| formula | symmetry | case | measured | theory | remark | result |
|---|---|---|---|---|---|---|
| Ca2HfTeO6 | C2/m | - | - | SevenNet-l3i5 (machine-learned potential) | without LO-TO splitting | highest zone-center phonon frequency 685 cm⁻¹ |
| InGaAl2SbAs3 | Amm2 | - | - | PW91 | - | calculated smallest direct gap 0.494 eV |
| GeBiSbTe4 | - | 2D form | - | PBE | doubtful | ionization potential 5.20 eV |
| PbCdSe2 | R3m | - | - | SevenNet-l3i5 (machine-learned potential) | - | volume 34.9 Å³ per atom |
| HfGe3O8 | Pmmm | - | - | PBE | - | mean electron effective mass 0.24 electron masses |
| WO3 | Cmcm | -3% uniaxial strain along [100], other dimensions held | - | MACE-MPA-0 (machine-learned potential) | - | lowest optical phonon at the zone centre (negative if imaginary) -94.17 cm⁻¹ |
| 4H-ZnS | P63mc | +0.5% biaxial strain in the (0001) plane | unstrained ZnS (4-layer polytype, P63mc): volume 19.81 Å³/atom (diffraction) | LDA | - | volume 18.8 Å³ per atom |
| NaTlSb2Se4 | C2/m | +2% uniaxial strain along [001], other dimensions held | - | PBEsol | doubtful: the gap is so narrow that the bands may be crossed or inverted | calculated smallest direct gap 0.604 eV |